DFT results

When intermetallic Fe$_4$NiAl$_5$ (space group No. 123) is calculated with PBEsol+DMFT, the calculated band gap E$_g$ is 0.00 eV. When intermetallic Rh$_7$Au$_2$ (space group No. 162) is calculated with GGA-PBEsol, the density of states N(E) averaged over approximately E$_F$ ± 0.2 eV is 1.693 states/eV per atom. When intermetallic PdAuSn$_6$ (space group No. 148) is calculated with GGA-PBEsol, the softest optical mode frequency at q = 0 (negative if unstable) is 34.26 cm⁻¹. We ran LDA on intermetallic CoPt$_3$ (space group No. 12) (magnetic configuration: parallel) and found that its magnetic moment per atom is 0.65 μ_B/atom. Experiment gives Co0.25Pt0.75 (Pm-3m) a saturation moment per atom of 0.7 μB. We ran r²SCAN on Sr2CoIn2O6 (space group C2/m) and found that its mean distance between the indium site and the 3 closest atoms is 2.009 Å. When intermetallic Cr$_3$Mo$_5$ (space group No. 229) is calculated with TM, the E$_{form}$ is 0.09 eV per atom. When CdAlAsTe (space group R3m) is calculated with MS2, the direction-averaged hole mass m$_h$ (harmonic mean) is 0.231 m0. When intermetallic FeCoMn$_2$ (space group No. 47) (at the lattice parameters of FeCoPt$_2$) is calculated with r²SCAN, the magnetic moment per atom is 3.03 μ_B/atom. When intermetallic Pt$_4$CoRuCu$_8$ (space group No. 10) is calculated with GGA-PBEsol, the density of states N(E) averaged over approximately E$_F$ ± 0.4 eV is 0.635 states/eV per atom, the electron spin polarization in an energy window around E$_F$ is -19.24 % and the largest single-site spin moment (m$_{max}$) is 1.470 μB. We ran GGA-PBEsol on CrKF$_2$Cl$_2$ (space group No. 123) (at the lattice parameters of KTiF$_2$Cl$_2$) and found that its largest single-site spin moment (m$_{max}$) is 2.384 μB. When C$_{11}$H$_{20}$N$_2$O$_3$ (space group No. 1) is calculated with rVV10, the cell length a is 5.895 Å, the b lattice parameter is 6.950 Å, the unit-cell edge length c is 7.651 Å, the ρ$_{calc}$ is 1.287 g/cm³ and the avg. NN distance r$_{NN}$ is 1.136 Å. As measured, it has a = 6.006, b = 6.878, c = 7.972 Å (single crystal, 298 K, single-crystal X-ray diffraction, on the paper's own axes). When MnCa$_2$SbO$_6$ (space group No. 12) is calculated with r²SCAN (remark: not the ground state), the conduction-band effective mass is 1.18 m0. We ran HSE06 on cesium yttrium manganese chloride (CsYMnCl$_6$) (space group No. 162) and found that its magnetic moment per atom is 0.56 μ_B/atom. When Ga$_3$Ir$_3$Fe$_3$Ti$_2$Hf (space group No. 44) is calculated with PET-OMat-S (machine-learned potential), the softest optical mode frequency at q = 0 (negative if unstable) is 94.39 cm⁻¹. We ran MACE-MPA-0 (machine-learned potential) on CaCdC2O6 (space group R-3) and found that its atomic volume is 12.4 Å^3/atom. When intermetallic ErZrCo$_2$ (space group No. 225) is calculated with r²SCAN, the density of states N(E) averaged over approximately E$_F$ ± 0.2 eV is 0.424 states/eV per atom, the ⟨v$_F$⟩ is 5.267 10⁵ m/s, the electron spin polarization in an energy window around E$_F$ is 35.24 % and the largest single-site spin moment (m$_{max}$) is 2.685 μB.